First-principles data

monoclinic Sn₂Ge₃Si₃ (space group Cm), +1% uniaxial strain along [100]; DFT (PBEsol); average volume per atom: 24.4 Å^3/atom
orthorhombic CsSrBr₃ (space group Pnma), +2% biaxial strain in the (001) plane; SevenNet-0 (machine-learned potential); average volume per atom: 43.1 Å^3/atom
tetragonal BaTiO₃ (space group P4mm); DFT (PBEsol); average volume per atom: 12.8 Å^3/atom; vs experimental value: volume = 12.85 Å³/atom (diffraction)
antifluorite Li₂O, +3.6% biaxial strain in the (110) plane; PBE+D3; average volume per atom: 8.6 Å^3/atom; vs experimental value: unstrained Li2O (Fm-3m): volume = 8.19 Å³/atom (diffraction)
monoclinic Mo₄SeS₇ (space group Cm), +0.75% biaxial strain in the (001) plane; PBE+D3(BJ); average volume per atom: 17.8 Å^3/atom
tetragonal Bi₂O₂Se (space group I4/mmm), +0.75% uniaxial strain along [001]; DFT (PBEsol); average volume per atom: 18.9 Å^3/atom; vs experimental value: unstrained Bi2O2Se (I4/mmm): volume = 18.49 Å³/atom (diffraction)
orthorhombic ScTaV₂Re₂ (space group Imm2); DFT (PBEsol); average volume per atom: 15.8 Å^3/atom
ZrSe2 (space group P21/c); DFT (PBEsol); average volume per atom: 22.7 Å^3/atom
orthorhombic Ti₂TaNbSi₂Ge₂ (space group Pmm2), -1% biaxial strain in the (010) plane; DFT (PBE); average volume per atom: 15.7 Å^3/atom
trigonal GaAlN₂ (space group P3m1), -1.5% uniaxial strain along [0001]; PET-OMat-S (machine-learned potential); average volume per atom: 11.1 Å^3/atom
NaCl; DFT (PBEsol); average volume per atom: 22.0 Å^3/atom; vs experimental value: volume = 22.43 Å³/atom (298 K, diffraction)
hexagonal SmCo₂Al₃ (space group P6/mmm), +1.5% biaxial strain in the (0001) plane; SevenNet-l3i5 (machine-learned potential); average volume per atom: 16.4 Å^3/atom
Heusler LiAg₂In (space group Fm-3m); WC; average volume per atom: 17.3 Å^3/atom; vs experimental value: volume = 17.72 Å³/atom (diffraction)
rhombohedral HgZnSe₂ (space group R3m); AM05; average volume per atom: 25.7 Å^3/atom
trigonal Hf₄Al₂CN (space group P-3m1), +1% biaxial strain in the (0001) plane; DFT-LDA; average volume per atom: 15.6 Å^3/atom
monoclinic NbTi₃Si₄ (space group Pm); DFT (PBE); average volume per atom: 15.1 Å^3/atom
rhombohedral PtCu₂Co₂ (space group R3m); EAM (force field); average volume per atom: 12.1 Å^3/atom
tetragonal Ga₄Al₂P₃Sb₃ (space group P-4m2), P-4m2 order with 44% unlike pairs; DFT (PBE); average volume per atom: 25.1 Å^3/atom
cubic LiRhIn₂ (space group Fm-3m); vdW-DF-cx; average volume per atom: 17.1 Å^3/atom
rutile NbO₂ (space group P4₂/mnm); DFT-LDA; average volume per atom: 11.4 Å^3/atom; vs experimental value: NbO2 (I41/a): volume = 11.69 Å³/atom (diffraction)
trigonal HfMoCAs (space group P3m1); PET-OMAD-S (machine-learned potential); average volume per atom: 14.1 Å^3/atom
Li2SbPO6 (space group R-3); r²SCAN+rVV10; average volume per atom: 8.6 Å^3/atom
zinc-blende ZnS (space group F-43m), +2.4% biaxial strain in the (001) plane; Stillinger-Weber (force field); average volume per atom: 20.1 Å^3/atom; vs experimental value: unstrained ZnS (F-43m): volume = 20.51 Å³/atom (diffraction)
rhombohedral NbBGe₂ (space group R3m), at 20 GPa; DFT (PBEsol); average volume per atom: 13.3 Å^3/atom